Q: What does r2SCAN give for Cu3Te2Se in Imm2?
A: The L* is 87, the a* value is -3, the CIE b* is 67 and the C* (CIELAB color) is 67.

Task: estimate the r2SCAN result for triclinic BiTaTi<sub>4</sub> in P-1.
Answer: Fermi-level DOS projected onto Ti 3d orbitals (per eV per Ti atom) 0.74, Fermi-level DOS projected onto Ta 5d orbitals (per eV per Ta atom) 0.52, Fermi-level DOS projected onto Bi 6s orbitals (per eV per Bi atom) 0.029 and Fermi-level DOS projected onto Bi 6p orbitals (per eV per Bi atom) 0.12

Q: What does r2SCAN give for orthorhombic Al<sub>2</sub>Pd<sub>2</sub>Ir in Cmmm (remark: elastically unstable)?
A: The C11 is 324 GPa, the C12 is 142 GPa, the C13 is 105 GPa, the C22 is 289 GPa, the C23 is 113 GPa and the C33 is 314 GPa.

Q: What does r2SCAN+U give for monoclinic V<sub>3</sub>O<sub>4</sub>F<sub>2</sub> in Pc?
A: The formation energy per atom is -2.7 eV per atom.

Q: What does r2SCAN give for CaCeFeN3 in P21/m?
A: The spacing between the uppermost valence band and the next one of like spin is 0.12 eV.

Task: estimate the r2SCAN+rVV10 result for tetragonal BaSi<sub>2</sub>As<sub>2</sub> in P4<sub>2</sub>mc.
Answer: principal component of the electric field gradient at the arsenic site -17.2 ×10²¹ V/m², As quadrupolar asymmetry parameter η<sub>Q</sub> 0.73, size of the As NMR quadrupolar coupling C<sub>Q</sub> 129 MHz and highest nuclear quadrupole resonance frequency of arsenic 70.0 MHz

Q: What does r2SCAN+rVV10 give for rhombohedral LiCmPo<sub>2</sub> in R-3m?
A: The cell volume per atom is 32 Å³/atom.

Q: What does r2SCAN give for tetragonal SnAu in I4/mmm?
A: The average QTAIM charge of Au is -0.61 e and the average QTAIM charge of Sn is 0.61 e.

Task: estimate the r2SCAN+U result for orthorhombic MoSnRbF<sub>6</sub> in Imma.
Answer: cell volume per atom 18 Å³/atom

Q: What does r2SCAN give for hexagonal Cu<sub>2</sub>Co<sub>3</sub>Ho in P6/mmm?
A: The interband contribution to ε<sub>2</sub> at 3 eV is 13 and the interband contribution to ε<sub>2</sub> at 5 eV is 6.4.

Q: What does r2SCAN+rVV10 give for rhombohedral PtHo<sub>7</sub>I<sub>12</sub> in R-3?
A: The C11 is 48.9 GPa, the C12 is 14.3 GPa, the C13 is 14.3 GPa, the C33 is 44.9 GPa, the C44 is 16.6 GPa and the C14 is 3.1 GPa.

Task: estimate the r2SCAN+U+rVV10 result for rhombohedral VTl<sub>3</sub>Na<sub>3</sub>Cl<sub>8</sub> in R-3m.
Answer: ab-plane hole mass 9.6 m0 and c-axis hole effective mass 4.3 m0

Q: What does r2SCAN give for tetragonal Gd<sub>2</sub>Ge<sub>2</sub>O<sub>7</sub> in P4<sub>1</sub>2<sub>1</sub>2?
A: The cell volume per atom is 14 Å³/atom.
As measured, Gd2Ge2O7 (P1) has a volume of 13.02 Å³/atom (diffraction).

Q: What does r2SCAN give for Ba2Ga4AlGe3 in P-4m2?
A: The average QTAIM charge of Ba is 1.25 e, the average QTAIM charge of Ga is -0.28 e, the average QTAIM charge of Al is 0.61 e and the average QTAIM charge of Ge is -0.66 e.

Q: What does r2SCAN give for V4Re in R-3m?
A: The formation energy per atom is -0.3 eV per atom.

Task: estimate the HSE06 result for CaAuScS3 in Cmcm.
Answer: theoretical smallest direct band-gap energy E<sub>g</sub>,dir 2.85 eV, theoretical band gap with SOC 2.44 eV and theoretical lowest direct bandgap including spin-orbit interaction 2.82 eV

Task: estimate the r2SCAN result for HfNiZnAl in F-43m.
Answer: intensity reflection coefficient at 450 nm 42 %, intensity reflection coefficient at 550 nm 41 %, intensity reflection coefficient at 633 nm 49 % and intensity reflection coefficient at 650 nm 50 %

Q: What does HSE06 give for tetragonal NbKCs<sub>2</sub>Po<sub>4</sub> in I-42m?
A: The theoretical smallest direct band-gap energy E<sub>g</sub>,dir is 1.51 eV, the theoretical band gap with SOC is 1.04 eV and the theoretical lowest direct bandgap including spin-orbit interaction is 1.04 eV.

Q: What does r2SCAN give for orthorhombic CuY<sub>2</sub>Si in Amm2?
A: The modulus of rigidity is 49.0 GPa, the Young's modulus E is 121 GPa, the Poisson's ratio is 0.24, the ρ is 5.04 g cm⁻³, the incompressibility K is 77.3 GPa and the A<sub>U</sub> is 0.20.

Q: What does r2SCAN give for monoclinic Y<sub>4</sub>Ni<sub>2</sub>Ge<sub>4</sub>Bi in C2/m?
A: The average interband dielectric loss factor ε″ over the 800–2500 nm band is 38.

Task: estimate the r2SCAN result for orthorhombic Au<sub>2</sub>AgPt in Cmmm.
Answer: Pt 5d electron count per atom (filled states) 9.2, E<sub>F</sub>-referenced center of mass of the occupied Pt 5d partial DOS -2.56 eV, Ag 4d electron count per atom (filled states) 9.9, E<sub>F</sub>-referenced center of mass of the occupied Ag 4d partial DOS -4.60 eV, Au 5d electron count per atom (filled states) 9.7 and E<sub>F</sub>-referenced center of mass of the occupied Au 5d partial DOS -4.27 eV

Task: estimate the r2SCAN result for tetragonal Rh<sub>9</sub>NbTa<sub>2</sub> in P4/mmm.
Answer: Ta 5d electron count per atom (filled states) 3.7, E<sub>F</sub>-referenced center of mass of the occupied Ta 5d partial DOS -3.37 eV, Nb 4d electron count per atom (filled states) 4.0, E<sub>F</sub>-referenced center of mass of the occupied Nb 4d partial DOS -3.24 eV, Rh 4d electron count per atom (filled states) 8.2 and E<sub>F</sub>-referenced center of mass of the occupied Rh 4d partial DOS -3.07 eV

Task: estimate the r2SCAN result for monoclinic LiCmSiO<sub>4</sub> in P2<sub>1</sub>/c.
Answer: formation energy per atom -3.1 eV per atom

Q: What does r2SCAN give for tetragonal Ir<sub>4</sub>ZrCa<sub>2</sub>Ge<sub>3</sub> in P-4m2?
A: The principal component of the electric field gradient at the calcium site is 0.59 ×10²¹ V/m², the Ca quadrupolar asymmetry parameter η<sub>Q</sub> is 0.40, the size of the Ca NMR quadrupolar coupling C<sub>Q</sub> is 0.579 MHz, the highest nuclear quadrupole resonance frequency of calcium is 0.122 MHz, the principal component of the electric field gradient at the zirconium site is 1.77 ×10²¹ V/m² and the Zr quadrupolar asymmetry parameter η<sub>Q</sub> is 0.00.